DFT results

β-BaB4O7 | r2SCAN (remark: without LO-TO splitting) | highest phonon wavenumber at q = 0 (without LO–TO splitting): 1347 1/cm
LiYW2O8 in P2/c, electrons | HSE06+SOC (remark: The electrons are so heavy that they may hop rather than move in bands, which the calculation assumes) | thermoelectric power (TEP) at 600 K with doping of 1e+18 per cubic centimetre: -778 uV/K | thermoelectric power (TEP) at 600 K with doping of 1e+19 per cubic centimetre: -580 uV/K | thermoelectric power (TEP) at 600 K with doping of 1e+20 per cubic centimetre: -382 uV/K | thermoelectric power (TEP) at 600 K with doping of 1e+21 per cubic centimetre: -186 uV/K
AgGaS2 in Pna21 | r2SCAN (remark: without LO-TO splitting) | highest phonon wavenumber at q = 0 (without LO–TO splitting): 373 1/cm [experimental value: AgGaS2 (I-42d): highest zone-centre phonon 368 cm⁻¹ (a transverse E mode)]
GaAlSbAs in R3m, electrons | HSE06+SOC | maximum power factor divided by relaxation time at room temperature with a Seebeck coefficient magnitude of at least 100 μV/K: 0.75 ×10¹⁰ W/(m K² s) | maximum power factor divided by relaxation time at 600 K with a Seebeck coefficient magnitude of at least 100 μV/K: 2.3 ×10¹⁰ W/(m K² s) | maximum power factor divided by relaxation time at 900 K with a Seebeck coefficient magnitude of at least 100 μV/K: 4.7 ×10¹⁰ W/(m K² s)